Simulation summary

| Formula | Space group | Case | Functional | Remark | Result | experimental value |
|---|---|---|---|---|---|---|
| rhombohedral Ni₃Fe | No. 166 | - | PBEsol | - | mean atomic volume 10.6 Å^3/atom | Ni3Fe (Pm-3m): volume 11.14 Å³/atom (diffraction) |
| rhombohedral ScZnAlO₄ | No. 160 | -2% (0001) biaxial strain | PBEsol | - | mean atomic volume 10.5 Å^3/atom | - |
| WTi3Si4 | Pmm2 | -1% biaxial strain in the (001) plane | PBE | - | D(E) averaged from about 0.2 eV below to about 0.2 eV above E_F 0.551 states/eV per atom; energy relative to the unstrained structure 2.895 meV atom⁻¹; direction-averaged in-plane stress σ_ip (positive for tension) -2.688 GPa | - |
| rock-salt TiN | Fm-3m | -1.5% uniaxial strain along [001] | MEAM (force field) | - | lowest zone-center optical phonon frequency (negative if imaginary) 454.8 cm⁻¹ | - |
| monoclinic Mn₅Se₈ | No. 12 | - | HSEsol | - | magnetic moment 0.16 μB/atom | - |
| ZrSnTe₄ | - | ultrathin sheet, uniaxial Δa/a_0 = +0.8%, with a the shortest lattice vector | PBE | - | D(E) averaged from about 0.2 eV below to about 0.2 eV above E_F 0.311 states/eV per atom; energy relative to the unstrained structure 0.315 meV atom⁻¹; in-plane uniaxial stress (+ tensile, − compressive) 0.333 N/m | - |
| orthorhombic AlB₃As₄ | No. 25 | at 1 GPa | SCAN | doubtful | D(E) averaged from about 0.2 eV below to about 0.2 eV above E_F 0.053 states/eV per atom | - |
| tetragonal Cd₂ZnN₂ | No. 139 | +1.5% [110] uniaxial strain, lateral dimensions fixed | PBEsol | - | nearest-neighbor distance averaged over all atoms 2.065 Å; shortest Zn–neighbor distance in the first coordination shell 1.841 Å; longest Zn–neighbour distance in the first coordination sphere 1.841 Å | - |
| orthorhombic InAgO | No. 67 | - | PBEsol | - | D_calc 7.211 g/cm^3; nearest-neighbor distance averaged over all atoms 2.140 Å; lattice parameter a 6.465 Å; lattice constant b 8.612 Å; length of lattice vector c 3.949 Å; average of the 2 shortest interatomic distances from the Ag site 2.084 Å | - |
| VMoO₅ | - | ultrathin sheet, uniaxial ΔL/L_0 = -2% along the in-plane direction orthogonal to a shortest lattice vector | r²SCAN | - | ionisation energy 6.31 eV | - |
| rhombohedral Li₂NbBiO₆ | No. 146 | -2.4% [11̄00] uniaxial strain | PBEsol | - | energy relative to the unstrained structure 2.445 meV atom⁻¹; axial stress under uniaxial loading (tensile positive) -2.590 GPa | - |
| zinc-blende GaP | No. 216 | +1% (110) biaxial strain | GLLB-SC | - | harmonic average of the effective mass of holes over crystal directions 0.238 mₑ | unstrained GaP (F-43m): hole mass 0.6 m_e (weighted average) |
| rhombohedral Sb₂Se₂Te | No. 166 | +3% (0001) biaxial strain | GW (G₀W₀@PBE) | - | calculated bandgap 0.25 eV | - |
| cubic Pb₃HgVP₄ | No. 215 | - | PBEsol | doubtful | D(E) averaged from about 0.2 eV below to about 0.2 eV above E_F 0.466 states/eV per atom | - |
| Cd4Hg2S3Se3 | P3m1 | - | PET-OMat-S (machine-learned potential) | without LO-TO splitting | highest Γ-point phonon frequency 262 cm⁻¹ | - |
| rhombohedral NaAsNBr | No. 160 | - | PBEsol | - | harmonic average of the effective mass of holes over crystal directions 0.603 mₑ | - |